Computed values

GeBiSbTe4, 2D form, biaxial in-plane strain ε = +1.2% / RPBE (remark: doubtful) / IP 5.3 eV
TaSTe, two-dimensional structure / DFT-PBEsol (remark: doubtful) / work function φ 4.2 eV
4H-ZnS (P63mc) / DFT-PBEsol / lattice parameter a 3.785 Å / cell length c 12.39 Å / ρ 4.208 g/cm^3 / mean distance to the closest neighbouring atom 2.319 Å; vs experiment: a = 3.82, c = 12.48 Å (4H); ZnS (wurtzite 2H, P63mc): density = 4.09 g/cm³ (X-ray density)
CdHgSe<sub>2</sub> (Pmn2<sub>1</sub>, No. 31) / DFT (r2SCAN) / bulk modulus K 51 GPa
Pb<sub>2</sub>HfTaO<sub>6</sub> (P4/mmm, No. 123) / MACE-MPA-0 (machine-learned potential) / bulk modulus K 168 GPa
CoVO4 (Cmmm), +0.5% biaxial strain in the (010) plane / CHGNet 0.3.0 (machine-learned potential) / E(ε) − E(0) 0.382 meV/atom / mean in-plane stress σ<sub>∥</sub> (positive = tensile) 1.248 GPa
TaMoN2 (P3m1) / PET-OMAD-S (machine-learned potential) / formation energy per atom -0.9 eV per atom
Ga3AlP3As (Amm2), +2.4% uniaxial strain along [100], other dimensions held / DFT-PBE / mean distance to the closest neighbouring atom 2.404 Å / d<sub>min</sub>(P–first shell) 2.383 Å / longest P bond length in the first coordination shell 2.439 Å
Cs2MoTlF6 (Fm-3m) / MACE-MPA-0 (machine-learned potential) / cell volume per atom 23 A^3/atom; vs experiment: volume = 20.72 Å³/atom (diffraction)
Y2Sc3InN6 (Cm) / PET-OMat-S (machine-learned potential) / formation energy per atom -1.5 eV per atom
Fe<sub>5</sub>Ni<sub>2</sub>Pt (Pm, No. 6), under an applied pressure of 6 GPa / DFT (r2SCAN) / density of states within about 0.2 eV of the Fermi energy 0.786 states/eV per atom / spin polarization ratio near the Fermi energy -67.73 % / maximum local spin moment 2.936 Bohr magnetons
ZrFe<sub>4</sub>Al<sub>8</sub> (I4/mmm, No. 139), alternating spin-up and spin-down (101) planes / DFT-PBEsol / magnetic moment 0.0 μB per atom
SiGe (R-3m, No. 166) / MACE-MPA-0 (machine-learned potential) / bulk modulus K 78 GPa
ZnSnO<sub>2</sub> (P4mm, No. 99) / DFT (LDA) / computed E<sub>g</sub>^dir 1.268 eV
Si<sub>8</sub>C<sub>3</sub>Ge<sub>5</sub> (Cm, No. 8), under biaxial strain of -1.2% in the (001) plane / PET-OMat-S (machine-learned potential) / E(ε) − E(0) 2.759 meV/atom / mean in-plane stress σ<sub>∥</sub> (positive = tensile) -0.781 GPa
α-silicon nitride, under biaxial strain of -1.2% in the (0001) plane / SevenNet-0+D3(BJ) (machine-learned potential) / cell volume per atom 10 A^3/atom; vs experiment: unstrained Si3N4 (P31c): volume = 10.49 Å³/atom (diffraction)